{"formula": "CdZnS2", "sg": "P-4m2", "xc": "PET-OMAD-S (machine-learned potential)", "volume per atom [Å^3/atom]": 21.8}
{"formula": "ScGaAlN3", "sg": "P3m1", "xc": "MACE-MPA-0 (machine-learned potential)", "remark": "without LO-TO splitting", "highest phonon wavenumber at q = 0 (without LO–TO splitting) [cm⁻¹]": 668}
{"formula": "ZnTe", "xc": "DFT-LDA", "calculated energy gap [eV]": 1.29, "measured": "band gap 2.26 eV"}
{"formula": "cristobalite-type BAsO4", "xc": "HSE06@PBE", "calculated min. direct gap [eV]": 6.888}
{"formula": "Au", "xc": "vdW-DF2", "volume per atom [Å^3/atom]": 19.9, "measured": "volume 16.88 Å³/atom (293 K, diffraction)"}
{"formula": "Pb2HgTe3", "sg": "P-3m1", "xc": "DFT (PBEsol)", "ΔEf [eV atom⁻¹]": -0.24}
{"formula": "zinc blende AlP", "xc": "GW (G0W0@PBEsol)", "calculated energy gap [eV]": 2.27, "measured": "band gap 2.52 eV (0 K, indirect)"}
{"formula": "ZnSe", "case": "under uniaxial strain of +2% in the [001] direction", "xc": "DFT (PBEsol)", "lowest ω_opt(Γ) (< 0 if imaginary) [cm⁻¹]": 207.1, "directionally averaged lattice thermal conductivity κL at room temperature [W m-1 K-1]": 18.99, "phonon thermal conductivity κph in the plane normal to c at room temperature [W m-1 K-1]": 18.71, "κL along the c axis at room temperature [W m-1 K-1]": 19.55, "Tr(κL)/3 at room temperature with zero isotopic mass variance [W m-1 K-1]": 19.97, "measured": "unstrained ZnSe (F-43m): thermal conductivity 0.19 W/(cm K) (298 K), thermal conductivity 18 W/(m K) (300 K, CVD material); unstrained ZnSe (cubic, F-43m): thermal conductivity 18 W/(m K) (single crystal)"}
{"formula": "Mo3Al", "sg": "Immm", "xc": "DFT (PBE)", "density of states within about 0.2 eV of the Fermi energy [states/eV per atom]": 0.752, "average electron speed at the Fermi level [10⁵ m/s]": 3.782}
{"formula": "Nb2CN", "sg": "P4/mmm", "xc": "DFT (PBEsol)", "density [g cm⁻³]": 8.187, "mean NN distance [angstrom]": 2.205, "lattice parameter a [angstrom]": 3.118, "c-axis length [angstrom]": 4.420, "⟨dNN⟩ (Nb site, 6-fold coordination) [angstrom]": 2.206}
{"formula": "zinc blende ZnO", "case": "(001) plane strained biaxially by +1.5%, remaining dimensions unchanged", "xc": "RPBE", "ΔE vs. the undeformed cell [meV per atom]": 4.228, "average in-plane stress (σxx + σyy)/2 (tensile > 0) [GPa]": 3.486}
{"formula": "rock salt SrTe", "case": "under uniaxial strain of -1% in the [001] direction", "xc": "GW (G0W0@PBE)", "calculated energy gap [eV]": 2.67, "measured": "unstrained SrTe (Fm-3m): smallest direct gap 3.6 eV (optical spectroscopy)"}
{"formula": "CuAu-type In0.5Ga0.5P", "xc": "DFT (PBEsol)", "ΔEf [eV atom⁻¹]": -0.28}
{"formula": "MgO", "xc": "DFT (PBE)", "K0 [GPa]": 150, "measured": "bulk modulus 160 GPa (cubic)"}
{"formula": "In2NP", "sg": "P3m1", "xc": "DFT (PBEsol)", "density [g cm⁻³]": 5.662, "mean NN distance [angstrom]": 2.266, "lattice parameter a [angstrom]": 3.818, "c-axis length [angstrom]": 6.378, "mean first-shell distance ⟨R⟩ for the In site [angstrom]": 2.250}
{"formula": "AgCuIn2", "sg": "P-3m1", "xc": "PET-OMat-S (machine-learned potential)", "lowest ω_opt(Γ) (< 0 if imaginary) [cm⁻¹]": 87.81}
{"formula": "Mo3Ag", "sg": "Pm-3m", "xc": "r2SCAN meta-GGA", "volume per atom [Å^3/atom]": 15.7}
{"formula": "ordered AlAs0.5Sb0.5", "sg": "P-4m2", "case": "at 2 gigapascals", "xc": "DFT (PBEsol)", "volumetric change [%]": -2.991}
{"formula": "AlBP2", "sg": "P3m1", "xc": "RPBE", "hole conductivity effective mass (directional harmonic mean) [m_0]": 0.412}
{"formula": "SrGaSiH", "sg": "P3m1", "xc": "DFT (PBEsol)", "elastic stiffness c33 [GPa]": 65.67, "elastic stiffness c44 [GPa]": 44.29, "νH": 0.180, "polycrystalline P-wave velocity [km/s]": 5.196, "S-wave velocity of the polycrystalline material [km/s]": 3.247, "θD from elastic constants [K]": 405.7}
{"formula": "TiTaMo2", "sg": "Fm-3m", "xc": "EAM (force field)", "K0 [GPa]": 204}
{"formula": "beta-SrBr2", "xc": "PET-OMAD-S (machine-learned potential)", "K0 [GPa]": 30}
{"formula": "TiAgGa2", "sg": "P4/mmm", "xc": "revPBE", "density of states within about 0.2 eV of the Fermi energy [states/eV per atom]": 0.440, "average electron speed at the Fermi level [10⁵ m/s]": 4.855}
{"formula": "ordered K0.25Na0.75Cl", "sg": "Pm-3m", "xc": "GW (G0W0@PBE)", "calculated energy gap [eV]": 7.74}